Crystal  Space group  System  Theory  V/N [Å³ per atom]  experiment
rutile ruthenium dioxide  -  P = 3 GPa  PBEsol  10  RuO2 (P42/mnm) at ambient pressure: volume = 10.45 Å³/atom (diffraction)
cubic perovskite cesium calcium fluoride  -  -  MACE-MPA-0 (machine-learned potential)  19  -
γ′-AlPt$_{3}$  -  -  optB88-vdW  15  -
tetrataenite (NiFe)  -  +1% isotropic strain within the (001) plane  CHGNet 0.3.0 (machine-learned potential)  11  unstrained NiFe (P4/mmm): volume = 11.49 Å³/atom (diffraction)
calcium zirconate  Cm, no. 8  -1.6% isotropic strain within the (010) plane  PBE  13  unstrained CaZrO3 (Pm-3m): volume = 12.99 Å³/atom (diffraction)
Na$_{2}$MgSe$_{2}$  Ibam, no. 72  uniaxially strained by -2.4% along [001]  PET-OMat-S (machine-learned potential)  26  -
Co$_{3}$Ni$_{2}$Si$_{10}$  Immm, no. 71  -  SevenNet-l3i5 (machine-learned potential)  13  -
8H-zinc sulfide  P6$_{3}$mc, no. 186  -1% isotropic strain within the (0001) plane  Stillinger-Weber (force field)  20  unstrained ZnS (8-layer polytype, P63mc): volume = 19.71 Å³/atom (diffraction)
Zn4Sn2SiGeN8  P1  -  SevenNet-0 (machine-learned potential)  13  -
KYS$_{2}$  R$\bar{3}$m, no. 166  P = 1 GPa  RPBE  27  KYS2 (R-3m) at ambient pressure: volume = 25.54 Å³/atom (293 K, diffraction)
TiNbRu$_{2}$  Fm$\bar{3}$m, no. 225  P = 10 GPa  PBEsol  14  -
manganese  Im$\bar{3}$m, no. 229  -  PBEsol  10  Mn (I-43m): volume = 12.20 Å³/atom (diffraction)